DFT results

Zr2WCrMo2 [C2/m] by DFT-r2SCAN => average bond length from Mo to its 6 closest atoms 2.655 Å, average bond length from Cr to its 6 closest atoms 2.626 Å
Sc4PN3 [Pm-3m] by PET-OMat-S (machine-learned potential) => Hill-averaged shear modulus G$_{H}$ 100.7 GPa, E$_{VRH}$ 237.9 GPa, maximum zone-centre vibrational frequency of the computational cell 518.5 cm⁻¹, Poisson's ratio ν$_{H}$ in the Hill approximation 0.182, longitudinal acoustic velocity (polycrystalline average) 8.149 km/s, aggregate shear-wave velocity V$_{S}$ 5.082 km/s
ordered SnS$_{0.5}$Se$_{1.5}$ [P-1] by PET-OMat-S+D3(BJ) (machine-learned potential) (remark: without LO-TO splitting) => highest optical phonon frequency at Γ 286 cm⁻¹
As3 Ga2 In2 Sb1 [Cm], (010) surface plane, 8.4 Å film by DFT-PBEsol => VBM depth below vacuum 4.86 eV
YMnSiN [P4/nmm], (100) surface, 3.6 Å film by DFT-r2SCAN (remark: doubtful: it includes the strain energy of another functional's geometry) => specific surface energy 1.87 J/m2
thortveitite-type Mn$_{2}$V$_{2}$O$_{7}$ by HSE12 => largest local spin magnetic moment μ$_{spin}$ 4.537 μB [measured: Mn2V2O7 (alpha, triclinic, P-1): ordered moment 5.19 μB (single crystal, for Mn, 4 K, single-crystal neutron diffraction refinement)]
MnCu2Ga [Fm-3m] by DFT-PBEsol => elastic stiffness constant C$_{11}$ 148.0 GPa, elastic stiffness constant C$_{12}$ 142.2 GPa, elastic stiffness constant C$_{44}$ 105.0 GPa, Poisson's ratio ν$_{H}$ in the Hill approximation 0.386
Cu1 Ir2 Mg1 Sc4 [R-3m], neutral vacancy on the Cu sublattice, 32-atom cell by r2SCAN+SOC => mean density of states in a window of roughly ±0.4 eV centred on E$_{F}$ 0.615 states/eV per atom